DFT results

compound  system  theory  calculated minimum direct band gap [eV]  observed
paraguanajuatite (Bi$_{2}$Se$_{3}$)  +2.4% axial strain along [11$\bar{2}$0] at fixed cross-section  sX-LDA  0.610  unstrained Bi2Se3 (trigonal layered, R-3m): band gap = 0.2 eV (optical measurement)